Computed values

a HoCoSi(102) slab (space group Pnma) (treated as non-magnetic) was studied in DFT (r2SCAN), where its surface energy equals 1.60 J/m².
Within r2SCAN, with faces that a learned potential relaxed and DFT didn't, Sr3CaIr2O9 (space group P21/c) (face: (1 0 0)) is found to have a formation energy of a 5 nm particle, from slabs that a learned potential relaxed and DFT didn't of -2.049 eV per atom.
a Pt5Ge(011) slab (space group C2/m) was studied in DFT (r2SCAN), where its surface energy equals 1.57 J/m².
chalcopyrite MgSnSb2 was studied in r2SCAN+rVV10, where its elongation of the equilibrium shape equals 1, its flatness of the equilibrium shape equals 1, its share of the equilibrium shape on its main form of face equals 29 %, its mean surface energy of the equilibrium shape equals 0.61 J/m², its formation energy of a 5 nm particle equals -0.027 eV per atom and its sphericity of the equilibrium shape equals 0.97.
Within r2SCAN+U, AlTi7F24 (space group P-1) is found to have a largest atomic moment of 0.72 μB, a magnetisation of 0.19 T and a lead of parallel spins over the best other order of 2 meV per magnetic atom.
Sc2NbAlB8 (space group P6/mmm) was studied in DFT (r2SCAN), where its net moment equals 0.00 μB per atom.
Within DFT (r2SCAN), a Cd2Si2Sb3P(110) slab (space group C2) (remark: may be polar) is found to have a surface energy of 0.60 J/m².
zinc-blende AlP (space group F-43m) was studied in DFT (r2SCAN), where its net moment equals 0.00 μB per atom.
Bi24NbSb7S48 (space group P1) was studied in r2SCAN+rVV10, where its density equals 6.05 g/cm³ and its cohesive energy equals 3.34 eV/atom.
Within DFT (r2SCAN), Y4ZnN3 (space group P63/mmc) is found to have a shear modulus of 66 GPa and a Young's modulus of 165 GPa.
Sr3GeN3 (space group R-3) was studied in DFT (r2SCAN), where its volume equals 18.9 Å³ per atom.
Within DFT (r2SCAN), YPO4 (space group P21/c) is found to have a bulk modulus of 136 GPa. In experiments on YPO4 (zircon, I41/amd), the bulk modulus is 149 GPa (300 K, synchrotron powder XRD).